compound  space group  functional  result  observed
cubic perovskite LiEuH3  -  r2SCAN+U, with Eu²⁺ and U = 5 eV  energy position of the first unoccupied 4f state from r²SCAN+U 8.8 eV; top of the occupied 4f states (r2SCAN+U) -1.4 eV  -
orthorhombic Bi2Se3  -  DFT-PBE  volume 30.5 A^3/atom  volume = 28.11 Å³/atom (diffraction)
orthorhombic LiB6C  Amm2  DFT-PBE  crystal density 2.28 g cm⁻³; E_compound − E_competing phases 72 meV per atom; atomization energy per atom 6.05 eV/atom  -
hexagonal LiBaSb  P6_3/mmc  HSEsol  volume 30.9 A^3/atom  volume = 31.22 Å³/atom (293 K, diffraction)
Na3GaB2O6  P-1  a learned potential, on a structure that the potential relaxed and DFT didn't  mean atomic volume of the structure optimised with a machine-learned potential and not with DFT 10.22 A^3/atom; formation energy from a machine-learning potential on its own relaxed structure without DFT relaxation -2.375 eV/atom; ML-potential decomposition energy (negative if stable, structure relaxed by the potential and not by DFT) 55 meV per atom  -
tetragonal Rb2ZnSiS4  I-4  hybrid DFT (HSE06)  computed Eg 4.39 eV  -
orthorhombic FeCoB  Ima2  DFT-PBE  net spin moment 1.03 μB per atom  -
CuAl2-type FeSn2  -  DFT (r2SCAN)  net spin moment 0.00 μB per atom  -
tetragonal Cs2FeCl6  I4/mmm  r2SCAN+rVV10  ΔEf -1.64 eV/atom  -
orthorhombic Li7Rh2Ga  Imma  DFT (r2SCAN)  volume 14.3 A^3/atom  -
cubic Cs2AgIrCl6  Fm-3m  DFT-PBE  volume 27.6 A^3/atom  -
monoclinic Sr4FeSe5  C2/m  DFT (r2SCAN)  volume 29.1 A^3/atom  -